Simulation summary

| Crystal | Symmetry | Case | Method | Atomic volume [Å³ per atom] | observed |
|---|---|---|---|---|---|
| ordered In0.5Ga0.5P0.5Sb0.5 | P3m1, No. 156 | -0.8% isotropic strain within the (0001) plane | PET-OMAD-S (machine-learned potential) | 26.6 | - |
| Ruddlesden–Popper Li2SrTa2O7 | I4/mmm, No. 139 | +2.4% isotropic strain within the (001) plane | DFT (PBE) | 12.4 | unstrained Li2SrTa2O7 (I4/mmm): volume 11.83 Å³/atom (diffraction) |